Computed values

monoclinic lithium metaborate, biaxially strained by -1.5% in the (001) plane, cell otherwise fixed | GLLB-SC | direction-averaged hole mass m_h (harmonic mean) 2.235 mₑ
Fe6PtNi5 in P4/mmm, No. 123, [110] axis strained uniaxially by -0.8% | PBE | density of states within about 0.4 eV of the Fermi energy 0.784 states/eV per atom | spin polarisation of the electronic states near the Fermi level -50.19 % | largest local spin magnetic moment μ_spin 2.704 μ_B | strain energy 0.359 meV per atom | axial stress under uniaxial loading (tensile positive) -1.079 GPa
K3NaMnCl6 in R-3c, No. 167, spin-restricted | LDA | atomic volume 22.3 A^3/atom; vs lab value: K3NaMnCl6 (R-3c): volume 26.80 Å³/atom (diffraction)
KMgSb in P4/nmm, -4.5% biaxial strain in the (110) plane, other dimensions held | HSE06@PBE | theoretical lowest direct band-gap energy E_dir 1.929 eV
fcc iridium | PBE | bulk modulus B 349 GPa; vs lab value: bulk modulus 355 GPa (fcc, 300 K)
ZrMoSe4 in P-6m2, No. 187, in the ZrMoS4 lattice | PBEsol | density of states within about 0.2 eV of the Fermi energy 0.270 states/eV per atom
MgScGaO4 in R3m, No. 160, [0001] axis strained uniaxially by +3% | PBE (remark: doubtful) | direction-averaged hole mass m_h (harmonic mean) 2.540 mₑ
Ge2Sc2Te5 in P-3m1, No. 164 | B3LYP | theoretical VBM–CBM gap 1.54 eV
lithium thioindate in Pna2_1, No. 33, [100]–[010] shear strain: +1.5% | PBE | strain energy 0.280 meV per atom | σ_shear 0.257 GPa
tetragonal perovskite barium titanate, +1% isotropic strain within the (110) plane | PBEsol | strain perpendicular to the (110) plane -0.516 %
ordered AlSe0.5S0.5 in P-6m2, No. 187, in the Ga2SeS lattice | r2SCAN+rVV10 | theoretical VBM–CBM gap 1.36 eV
Pd3Ag3Sn2 in Pmm2, No. 25, [010]–[100] shear strain: +6.75% | PBEsol | theoretical VBM–CBM gap 0.00 eV
ordered Si0.5Ge0.125Sn0.375 in P2, No. 3, [010] axis strained uniaxially by +3% | vdW-DF | density of states within about 0.2 eV of the Fermi energy 0.026 states/eV per atom
tetragonal scheelite NaO4I, P = 3 GPa | HSE06@PBE | theoretical VBM–CBM gap 3.85 eV
monteponite (cadmium oxide), [110] axis strained uniaxially by +1.6% | r2SCAN0 | theoretical VBM–CBM gap 1.77 eV; vs lab value: unstrained CdO (Fm-3m): optical gap 2.5 eV (direct)
cubic SbRb3 in Fm-3m | r2SCAN | mass density 3.624 g/cm3 | mean NN distance 3.832 Å | a 8.850 Å | average of the 8 shortest interatomic distances from the Rb site 3.832 Å; vs lab value: a = 8.84 Å (BiF3 type); SbRb3 (cubic): density 3.64 g/cm³ (X-ray density)